First-principles data

- TaNb2WRu2 (P4mm): LDA computed VBM–CBM gap 0.0 eV
- eta2-AlCu (C2/m), uniaxial ε_[001] = +4.5%, ε_⊥ = 0: r2SCAN computed VBM–CBM gap 0.0 eV [experiment: unstrained AlCu (C2/m): band gap = 0 eV (metallic, no gap)]
- YTiO3 (P63/mmc): rSCAN computed VBM–CBM gap 0.0 eV [experiment: YTiO3 (orthorhombic perovskite, Pnma): band gap = 1.0 eV (Mott gap)]
- ordered Al0.25Ga0.75N (P3m1), uniaxial ε_[11-20] = -2.25%, ε_⊥ = 0: GW (G0W0 from PBE) computed VBM–CBM gap 3.6 eV [experiment: Al0.25Ga0.75N (alloy): optical gap = 4.2 eV (film, nanostructure, 10 K, approximate absorption edge, waveguide layer in GaN quantum dot heterostructure, photoluminescence excitation)]
- GeHf2N4 (Pm): HSE06@PBE computed VBM–CBM gap 2.5 eV
- Ga2BiI (P3m1): rev-vdW-DF2 computed VBM–CBM gap 0.0 eV
- ScNbO4 (scandium orthoniobate) (P-4m2), fixed AlNbO4 cell: PBE computed VBM–CBM gap 1.9 eV [experiment: unstrained ScNbO4 (monoclinic wolframite-type, P2/c): band gap = 4.8 eV (powder, UV-vis diffuse reflectance)]
- CoRuAl2 (P4/mmm), uniaxial [001] strain of -3%: PBE computed VBM–CBM gap 0.0 eV